First-principles data

Task: estimate the LDA (VWN) result for HfMoSi4 (space group No. 67) (remark: doubtful).
Answer: density of states within about 0.4 eV of the Fermi level 0.296 states/eV per atom

Task: estimate the DFT (PBE) result for rhombohedral GaLaO3 (remark: without LO-TO splitting).
Answer: highest zone-center phonon 663 cm⁻¹

Task: estimate the Stillinger-Weber (force field) result for CdS (space group No. 186) ((10-10) in-plane biaxial strain of +1%).
Answer: energy relative to the unstrained cell 2.024 meV/atom and mean in-plane stress, positive in tension 1.292 GPa

Q: What does rev-vdW-DF2 give for Mo4S3Te5 (space group Cm) (-0.75% uniaxial strain along [100])?
A: The energy relative to the unstrained cell is 0.228 meV/atom and the uniaxial stress, positive in tension is -0.352 GPa.

Q: What does GW (G₀W₀@PBEsol) give for ordered Ga0.5Al0.5N (space group No. 156)?
A: The calculated band gap is 4.3 eV.

Task: estimate the DFT (PBE) result for HgMgS2 (space group P3m1) (+1% uniaxial strain along [0001]) (remark: doubtful).
Answer: mean electronic relative permittivity 6.592 and long-wavelength refractive index (mean over directions) 2.567

Task: estimate the r2SCAN+rVV10 result for BaMnSb2 (space group No. 139) (under 1.5 GPa).
Answer: largest spin moment on one atom 4.068 μB
In experiments on BaMnSb2 (I4/mmm), the ordered moment is 3.95 μB (for Mn, at 4 K, by neutron diffraction, on a single crystal).

Q: What does HSE06@PBE give for a two-dimensional crystal of BiSbS3 (+6% equibiaxial in-plane strain)?
A: The calculated band gap is 0.9 eV.

Task: estimate the DFT (PBE) result for MnFeGaAs (space group P21) (+0.75% biaxial strain in the (010) plane).
Answer: magnetic moment 0.8 μB per atom

Q: What does DFT (PBEsol) give for Au3In (space group Pm-3m)?
A: The density is 16.34 g/cm³, the mean distance to the nearest neighbour is 2.938 Å, the lattice constant a is 4.155 Å and the mean distance from the Au site to its 12 nearest neighbours is 2.938 Å.

Q: What does DFT (PBE) give for LiAlS2 (space group Pmmm)?
A: The calculated band gap is 0.8 eV.

Q: What does HSE06@PBE give for MgZn5O6 (space group No. 156) (ε_[1-100] = +1%, uniaxial)?
A: The calculated band gap is 2.8 eV.